With r²SCAN, we obtain for CoSi [Pnma] (+1% uniaxial strain along [010]) a DOS within ~0.2 eV of EF of 0.497 states/eV per atom.
With PET-OMAD-S (machine-learned potential), we obtain for AuGe4Ni4PdRh2 [I4mm] a lowest optical-branch frequency at the BZ center (negative for an imaginary mode) of 65.85 cm-1.
Calculations on cubic antiperovskite Ca3OSn with LDA yield a volume of 20.8 Å^3/atom. In experiments on Ca3OSn (Pm-3m), the volume is 22.59 Å³/atom (diffraction).
Calculations on Co6Ge3Ti2Zr [Immm] with LDA yield a total magnetic moment per atom of 0.40 Bohr magnetons per atom.
With MACE-MPA-0 (machine-learned potential), we obtain for H4Li4OS3 [Pm] a highest Gamma-point phonon wavenumber of the calculated cell of 3666 cm-1.
With EAM (force field), we obtain for Mo8W [I4/mmm] (+3.6% (100) biaxial strain, out-of-plane dimension fixed) a lowest optical-branch frequency at the BZ center (negative for an imaginary mode) of 111.5 cm-1.
Calculations on CdMgPd3Si [R3m] (-0.8% uniaxial strain parallel to [1-100]) with PBEsol yield a lowest optical-branch frequency at the BZ center (negative for an imaginary mode) of -41.96 cm-1.
Calculations on SSe5Ti2Zr [P3m1] with rVV10 yield a formation energy from the elements of -1.21 eV per atom.
With HSE06, we obtain for O3RaZr [Pm-3m] a calculated bandgap of 4.68 eV.
Calculations on GaN2STi4 [P-6m2] (lattice parameters set to Ti4GaC2S values) with HSE06 yield a calculated bandgap of 0.00 eV.
Calculations on BrClF2RbSc [I4/mmm] with HSE06 yield a calculated bandgap of 5.61 eV.
Calculations on Mo3AlGa2Sb3 [Fmm2] (-1.6% biaxial strain in the (100) plane) with r2SCAN+SOC yield a volume of 16.7 Å^3/atom.
With HSE06, we obtain for Ag4Cu [I4/mmm] a DOS within ~0.2 eV of EF of 0.224 states/eV per atom.
With PBEsol, we obtain for ordered Mg0.2Cd0.8Se [I-4] a formation energy from the elements of -0.70 eV per atom.
Calculations on ordered In0.6Ga0.4P0.8Sb0.2 [R3m] (+0.8% (0001) biaxial strain) with PBEsol (remark: without LO-TO splitting) yield a highest phonon wavenumber at q = 0 (without LO–TO splitting) of 349 cm-1.
With PET-OMAD-S (machine-learned potential), we obtain for PbSeTeZn [Cc] a volume of 28.2 Å^3/atom.
With PET-OMAD-S (machine-learned potential), we obtain for Hf3RuIn2 [P4/mmm] a lowest optical-branch frequency at the BZ center (negative for an imaginary mode) of 53.67 cm-1.
Calculations on ordered Mg0.5Zn0.5O [P-4m2] (external pressure of 3 GPa) with DSH yield a calculated bandgap of 5.20 eV. As measured, Mg0.5Zn0.5O (alloy) has a band gap of 4.5 eV (film).
Calculations on ordered HfTa0.5Nb0.5Ge [Immm] with mBEEF yield a volume of 17.7 Å^3/atom.
Calculations on ordered Cd0.4Zn0.6Se [R3m] with PBEsol yield a volume of 24.6 Å^3/atom.
Calculations on ordered Sn0.375Ge0.625 [Amm2] with PBEsol+SOC (remark: doubtful: it includes the strain energy of another functional's geometry) yield a formation energy from the elements of 0.06 eV per atom.
With r2SCAN+D3(BJ), we obtain for Br2Cl4PdSe2 [P-1] (external pressure of 4 GPa) a volume of 23.3 Å^3/atom.
With PET-MAD-S 1.6 (machine-learned potential), we obtain for BaCdIn3 [I-4m2] (+2% uniaxial strain parallel to [100]) a strain energy per atom of 1.711 meV per atom and an applied uniaxial stress (σ > 0 for tension) of 0.997 GPa.
With WC, we obtain for Br4InKRb2 [P2/m] (+2% uniaxial strain parallel to [001]) a strain energy per atom of 0.601 meV per atom and an applied uniaxial stress (σ > 0 for tension) of 0.261 GPa.
Calculations on Cu4PdSb [F-43m] (external pressure of 8 GPa) with OFR2 yield a DOS within ~0.2 eV of EF of 0.379 states/eV per atom.
With HSE06, we obtain for magnesium orthosilicate [Cmc21] (external pressure of 5 GPa) a volume of 8.4 Å^3/atom. In the lab, Mg2SiO4 (Pnma) at ambient pressure shows a volume of 10.37 Å³/atom (diffraction).
With PET-MAD-S 1.6 (machine-learned potential), we obtain for Fr2H6Pd [Fm-3m] a bulk modulus of 9 GPa.
Calculations on HSY [P63/mmc] with r²SCAN yield a lowest optical-branch frequency at the BZ center (negative for an imaginary mode) of 126.1 cm-1.
Calculations on Rb2SCl4IBr [I4mm] with PET-MAD-S 1.6 (machine-learned potential) yield a lowest optical-branch frequency at the BZ center (negative for an imaginary mode) of 26.44 cm-1.
With r2SCAN+SOC, we obtain for Ga5IrSc3 [P-62m] a volume of 17.4 Å^3/atom.
With PBEsol, we obtain for ordered Mg0.2Zn0.8O [I4/mmm] a formation energy from the elements of -1.64 eV per atom.
Calculations on CsVOBr3Cl [P1] with HSE06 yield an energy of mixing ΔE_mix (reference states: CsVOCl4 and CsVOBr4, both in space group C2) of -1.159 meV per atom.